DFT results

[WC] NiCu4 in C2/m: DOS near EF (about ±0.2 eV) = 0.450 states/eV per atom
[MACE-MPA-0 (machine-learned potential)] AsCNaTi2 in P4mm, No. 99 (remark: without LO-TO splitting): highest Γ-point phonon frequency = 474 cm^-1
[rev-vdW-DF2] Hf2PtS10Sn2 in P3m1, No. 156: V/N = 21.8 Å3/atom
[LDA] BiCsO2 in P4mm, No. 99: V/N = 21.4 Å3/atom
[SevenNet-0 (machine-learned potential)] cubic sodium metatantalate, biaxially strained by +2% in the (001) plane: frequency of the lowest Γ-point optical mode (negative values denote imaginary frequencies) = -161.9 cm^-1
[MACE-MPA-0 (machine-learned potential)] AlCr4LiS8 in F-43m, No. 216: formation enthalpy = -0.86 eV per atom
[r²SCAN] AuMg3 in P63/mmc, No. 194: calculated bandgap = 0.00 eV
[rigid-ion Morse (force field)] CaO7Sr2Ti2 in I4mm, No. 107, +0.75% [001] uniaxial strain: V/N = 12.8 Å3/atom
[GGA-PBEsol] nickel in Im-3m, No. 229: DOS near EF (about ±0.2 eV) = 1.891 states/eV per atom, average Fermi velocity = 2.821 10⁵ m/s
[GGA-PBEsol] AsSSe2Tl3 in Cm, No. 8, biaxially strained by +1.5% in the (001) plane: calculated Eg^dir = 0.286 eV
[MACE-MPA-0 (machine-learned potential)] lead zirconate titanate 50/50 in I4mm, No. 107: V/N = 14.2 Å3/atom
[BLYP] CoIr7Sc4 in C2/m, No. 12: DOS near EF (about ±0.4 eV) = 0.807 states/eV per atom
[LDA] NbO8Ti2W in Cm, No. 8: formation enthalpy = -3.02 eV per atom
[GGA-PBE] tin(IV) oxide in P63/mmc, No. 194: calculated Eg^dir = 1.405 eV; vs observed: SnO2 (P42/mnm): optical gap 3.63 eV (powder, diffuse reflectance)
[vdW-DF-cx] C3PbSi3Sn in R3m, No. 160: V/N = 15.3 Å3/atom
[r²SCAN] Sr2ZrNbO6 in P4/mmm, at 16 GPa: DOS near EF (about ±0.2 eV) = 0.200 states/eV per atom